Calculated properties

ZnAu$_2$GeS$_4$ in I$\bar{4}$2m, no. 121, at 3 GPa by DFT (PBEsol) => unit-cell edge length a 5.289 angstrom, density 6.791 g/cm^3, average nearest-neighbor distance 2.308 angstrom, shortest S–X distance (X in the first shell) 2.252 angstrom, longest S–X distance (X = first-shell neighbor) 2.444 angstrom, relative volume change -3.495 %
mercurous oxide in Pn$\bar{3}$m, no. 224, at 2 GPa by r2SCAN meta-GGA => unit-cell edge length a 5.131 angstrom, density 10.26 g/cm^3, average nearest-neighbor distance 2.222 angstrom, shortest Hg–X distance (X in the first shell) 2.222 angstrom, longest Hg–X distance (X = first-shell neighbor) 2.222 angstrom, relative volume change -3.497 %
GaAlCs$_2$S$_4$ in C2, no. 5 by r2SCAN meta-GGA => unit-cell edge length a 7.521 angstrom, b-axis length 12.37 angstrom, lattice parameter c 5.839 angstrom, density 3.248 g/cm^3, average nearest-neighbor distance 2.619 angstrom, angle β between the conventional lattice vectors a and c 112.5 °
VBiMgO$_5$ in P2$_1$/c, no. 14 by DFT (PBEsol) => unit-cell edge length a 5.314 angstrom, b-axis length 11.54 angstrom, lattice parameter c 7.865 angstrom, density 5.447 g/cm^3, average nearest-neighbor distance 1.853 angstrom, angle β between the conventional lattice vectors a and c 113.0 °; vs experimental value: a = 5.305 Å (single crystal, single-crystal X-ray diffraction, on the paper's own axes), density 5.455 g/cm³ (powder, calculated from X-ray cell, X-ray diffraction)
m-hafnium dioxide, +1.5% biaxial strain in the (001) plane by DFT (PBEsol) => unit-cell edge length a 5.176 angstrom, b-axis length 5.252 angstrom, lattice parameter c 5.205 angstrom, density 10.04 g/cm^3, average nearest-neighbor distance 2.094 angstrom, shortest Hf–X distance (X in the first shell) 2.064 angstrom; vs experimental value: HfO2 (P21/c): a = 5.117, b = 5.175, c = 5.291 Å (on the paper's own axes); unstrained HfO2 (monoclinic, baddeleyite type, P21/c): density 10.108 g/cm³ (298 K, X-ray density)
MnNa$_2$O$_2$ in C2/c, no. 15 by PBE+U => unit-cell edge length a 12.64 angstrom, b-axis length 12.25 angstrom, lattice parameter c 6.160 angstrom, angle β between the conventional lattice vectors a and c 117.7 °
SnSi$_2$CGe$_2$ in P3m1, no. 156, -2% uniaxial strain along [0001] by r2SCAN meta-GGA => unit-cell edge length a 3.806 angstrom, lattice parameter c 18.48 angstrom, density 4.757 g/cm^3, average nearest-neighbor distance 2.206 angstrom, shortest C–X distance (X in the first shell) 1.882 angstrom, longest C–X distance (X = first-shell neighbor) 1.888 angstrom
Sr2FeO3Cl in P4/nmm, +3% uniaxial strain along [110] by DFT (PBEsol) => unit-cell edge length a 3.930 angstrom, lattice parameter c 14.12 angstrom, density 4.794 g/cm^3, average nearest-neighbor distance 2.244 angstrom, shortest Fe–X distance (X in the first shell) 1.892 angstrom, longest Fe–X distance (X = first-shell neighbor) 1.987 angstrom; vs experimental value: unstrained Sr2FeO3Cl (P4/nmm): a = 3.92, c = 14.297 Å
WPF in P-6m2 by PBE+D3(BJ) => unit-cell edge length a 2.814 angstrom, lattice parameter c 12.87 angstrom, density 8.798 g/cm^3, average nearest-neighbor distance 2.414 angstrom, shortest P–X distance (X in the first shell) 2.523 angstrom, longest P–X distance (X = first-shell neighbor) 2.814 angstrom
As$_2$AlB$_3$N$_6$ in P3m1, no. 156, at 8 GPa by PBE+D3(BJ) => unit-cell edge length a 2.636 angstrom, lattice parameter c 19.06 angstrom, density 4.245 g/cm^3, average nearest-neighbor distance 1.710 angstrom
niobium dioxide in I4$_1$/amd, no. 141, -3% biaxial strain in the (001) plane by DFT (PBEsol) => unit-cell edge length a 3.882 angstrom, lattice parameter c 8.794 angstrom, density 6.260 g/cm^3, average nearest-neighbor distance 1.941 angstrom, shortest Nb–X distance (X in the first shell) 1.941 angstrom, longest Nb–X distance (X = first-shell neighbor) 2.162 angstrom; vs experimental value: unstrained NbO2 (I41/a): density 5.9 g/cm³ (single crystal, 293 K)
MoW$_4$N$_5$ in Cm, no. 8, at 8 GPa by r2SCAN meta-GGA => unit-cell edge length a 12.50 angstrom, b-axis length 2.838 angstrom, lattice parameter c 5.703 angstrom, density 14.91 g/cm^3, average nearest-neighbor distance 2.158 angstrom, shortest W–X distance (X in the first shell) 2.133 angstrom
lanthanum gadolinium oxide in P3m1, no. 156 by DFT (PBEsol) => unit-cell edge length a 3.810 angstrom, lattice parameter c 5.931 angstrom, density 7.662 g/cm^3, average nearest-neighbor distance 2.335 angstrom
Ga3As2Sb in P3m1 by r2SCAN meta-GGA => unit-cell edge length a 4.123 angstrom, lattice parameter c 20.20 angstrom, density 5.370 g/cm^3, average nearest-neighbor distance 2.491 angstrom
Ti$_2$BiKO$_6$ in P4/mmm, no. 123, at 10 GPa by DFT (PBEsol) => unit-cell edge length a 3.827 angstrom, lattice parameter c 7.655 angstrom, density 6.513 g/cm^3, average nearest-neighbor distance 2.057 angstrom, shortest K–X distance (X in the first shell) 2.706 angstrom, longest K–X distance (X = first-shell neighbor) 2.820 angstrom; vs experimental value: K0.5Bi0.5TiO3 (alloy, tetragonal, P4mm) at ambient pressure: density 5.77 g/cm³ (ceramic, 298 K, X-ray density, powder XRD Rietveld)
GeSiN$_2$O in P2$_1$, no. 4, +2.4% biaxial strain in the (001) plane by DFT (PBEsol) => unit-cell edge length a 5.500 angstrom, b-axis length 5.109 angstrom, lattice parameter c 5.346 angstrom, density 3.598 g/cm^3, average nearest-neighbor distance 1.708 angstrom, shortest Ge–X distance (X in the first shell) 1.775 angstrom